Within LDA (VWN), InAlPAs [P3m1] (+1% biaxial strain in the (0001) plane, other dimensions held) is found to have a calculated min. direct gap of 0.946 eV. Within GFN1-xTB (tight binding), Pb2Si6C5Ge3 [P3m1] is found to have a density of states N(E) averaged over approximately EF ± 0.4 eV of 0.261 states/eV per atom. A sheet of NiCl2 (+2.4% biaxial strain in its plane) was studied in DFT (r2SCAN) (remark: without LO-TO splitting), where its maximum zone-center phonon frequency (no LO-TO splitting) equals 277 cm^-1. Within PBEsol+D3(BJ), a sheet of GeS (-0.5% biaxial strain in its plane) (remark: doubtful: it relaxed to a cell whose proportions differ from the given one's by over 8%) is found to have a valence band maximum below the vacuum level of 4.6 eV. LaScO3 [P3m1] was studied in hybrid DFT (HSE06), where its calculated min. direct gap equals 5.532 eV. When LaScO3 (Pnma) is measured, the band gap is 6.0 eV (onset of optical conductivity). Pb2ZrTiO6 [Amm2] (-0.75% biaxial strain in the (001) plane) was studied in DFT (LDA), where its calculated min. direct gap equals 2.167 eV. Pb3HfTi2O9 [Pmm2] was studied in HSEsol, where its calculated min. direct gap equals 3.562 eV. Within DFT-PBE, Al2O3 [R3m] (-1.5% uniaxial strain along [11-20]) is found to have a strain energy of 1.712 meV per atom and a uniaxial stress σ (positive in tension) of -3.797 GPa.